DFT results

Compound, Space group, Method, Cell volume per atom [A^3/atom], observed
K2Hg3Sn2F12, C2/m, r2SCAN+rVV10, 16.2, -
Y3GeC, "Pm-3m, no. 221", r2SCAN meta-GGA, 22.2, -
TlBa2O3F, I4mm, r2SCAN+rVV10, 18.1, -
Cs2SnSbAs, C2/m, r2SCAN meta-GGA, 44.1, -
D022 Al3Nb, "I4/mmm, no. 139", r2SCAN meta-GGA, 15.7, -
Co2Th2Ca, "R-3m, no. 166", r2SCAN meta-GGA, 27.5, -
AlPO4, C2221, r2SCAN+rVV10, 13.7, "AlPO4 (P3221): volume = 12.88 Å³/atom (298 K, diffraction)"
NiLa2N2, "I4/mmm, no. 139", r2SCAN+rVV10, 16.8, -
Ti2P, "P-62m, no. 189", r2SCAN meta-GGA, 14.7, -
IrCoO2, "R-3m, no. 166", r2SCAN+U, 9.9, -
RhTi2, "I4/mmm, no. 139", r2SCAN+rVV10, 15.1, -
Lu3BO12C3, "R3c, no. 161", r2SCAN meta-GGA, 12.4, -
MnYH8, "I-4m2, no. 119", r2SCAN meta-GGA, 6.8, -
Sn3Ba, "P6_3/mmc, no. 194", DFT (PBEsol), 30.4, "volume = 30.93 Å³/atom (120 K, diffraction)"
Ga2CaO2Se2, "P-3m1, no. 164", r2SCAN+rVV10, 19.4, -
Ni3RhH4, Pm-3m, r2SCAN meta-GGA, 6.8, -